Computed values

According to DFT-r2SCAN, RaBaO2 in R-3m has a weighted surface energy of the Wulff shape of 0.35 J/m², a largest {hkl} Wulff area fraction of 100 %, a flatness of the Wulff polyhedron of 1, an elongation of the Wulff shape of 1, a sphericity Ψ of the equilibrium particle shape of 0.81 and a formation energy E_f of 5 nm NPs of -2.565 eV/atom.
According to DFT-r2SCAN, BaCu in R-3m has a calculated density of 4.65 g/cc, a cohesive energy of the solid of 3.01 eV/atom and a N(EF) of 0.53 per eV per atom.
According to DD-r²SCANH with spin-orbit coupling, anti-CdCl2-type Cs2O has a DD-r²SCANH direct–fundamental gap difference Eg,dir − Eg of 0.65 eV.
According to DFT-r2SCAN, the (001) surface of Ir2Si in Pnma has a surface energy of 2.2 J/m².
According to r²SCAN+rVV10, the (001) face of KAg2TaS4 in No. 121 has an ionization potential (semilocal DFT) of 6.20 eV and an electron affinity at the semilocal level of 3.96 eV.
At the DFT-PBEsol level, NbN/HfO2 (1.4 nm)/SiO2 (0.8 nm) stack with 3 N in the O plane, 4 Hf in the contact plane and 4 C in the second plane shows a work of separation of 8.25 J/m².
According to r²SCAN+rVV10, Na3YCl6 in No. 148 has a volume of 26 Å^3/atom. In the lab, Na3YCl6 (P21/c) shows a volume of 25.23 Å³/atom (293 K, diffraction).
According to DFT-r2SCAN, Tb2CrN2S2 in No. 139 has a volume of 15 Å^3/atom.
At the DFT-r2SCAN level, Gd2Ni4GaP3 in No. 99 shows a calculated density of 8.07 g/cc, an energy relative to the most stable decomposition products of 44 meV/atom, a cohesive energy of the solid of 4.94 eV/atom and a N(EF) of 0.38 per eV per atom.
According to DFT-PBE, the (103) surface of tetragonal WSi2 in I4/mmm has a surface energy of 2.4 J/m².
According to HSE06+D3, Nb2WO6(SeO4)2 in No. 5 has a calculated direct band gap of 4.43 eV, a calculated density of 4.61 g/cc and an energy relative to the most stable decomposition products of 78 meV/atom.
At the DFT-r2SCAN level, Ni7CuSb2 in No. 12 shows a volume of 12 Å^3/atom.
According to DFT-r2SCAN, ThAu4Pb in F-43m has a calculated density of 15.66 g/cc, an energy relative to the most stable decomposition products of 183 meV/atom, a cohesive energy of the solid of 4.09 eV/atom and a N(EF) of 0.40 per eV per atom.
At the RPBE level, the (0001) face of Li3Ba4SiP2 in No. 160 shows a RPBE adsorption energy of N of -0.50 eV.
According to VASP (rev-vdW-DF2), SiO2 with the LAU topology at 385 K and 4 bar (single-component Xe) has an activation barrier for intracrystalline diffusion of 9.22 RT and a log10(KH [mmol g⁻¹ bar⁻¹]) of 0.840.
According to our DFT code (PBE), Ni Σ5(100) twist with Bi has a specific grain-boundary energy of 0.443 J/m², a solute segregation energy ΔE_seg of -1.28 eV per solute, an embrittling potency of 1.77 eV per solute and a segregation energy E_seg of the most weakly bound solute atom of -1.28 eV.
At the DFT-r2SCAN level, Zn5O2(PO4)2 in No. 14 shows a calculated density of 4.76 g/cc and a cohesive energy of the solid of 4.38 eV/atom.
According to r²SCAN+rVV10, LuAlO3 in Pnma has a formation energy of -3.7 eV/atom.
At the DFT code (PBEsol) level, 55 nm of silicon doped with phosphorus to 1×10²¹ cm⁻³ over a background boron concentration of 5×10¹⁸ cm⁻³ following a 0.001 s anneal at 1250 °C with 1.5 times the interstitial density shows a sheet resistance Rs of 85.0 Ω/sq and an activated dopant concentration at the surface of 42.6 10¹⁹ cm⁻³.
According to DFT-r2SCAN, Au3O in No. 176 has a formation energy of 0.4 eV/atom.
At the DFT-r2SCAN level, La2YNi2 in R-3 (no spin) shows a calculated density of 6.50 g/cc, a cohesive energy of the solid of 4.50 eV/atom and a N(EF) of 0.81 per eV per atom.
According to our DFT code (LDA), an isolated Ta atom in bulk Cu subjected to +0.6 GPa at 350 °C (remark: positive pressure is hydrostatic tension) has a solute relaxation volume of 8.17 Å^3, a jump-rate prefactor of 4.21 THz, an activation energy for solute diffusion of 1.96 eV and a log10 of the impurity diffusion coefficient in cm² s⁻¹ of -17.97.
At the DFT-PBE level, LiBa2Ir3 in No. 166 shows a net spin moment of 0.0 μB per atom.
According to DFT-PBEsol, Y3BiO4I4 in Pmm2 has a calculated density of 6.10 g/cc.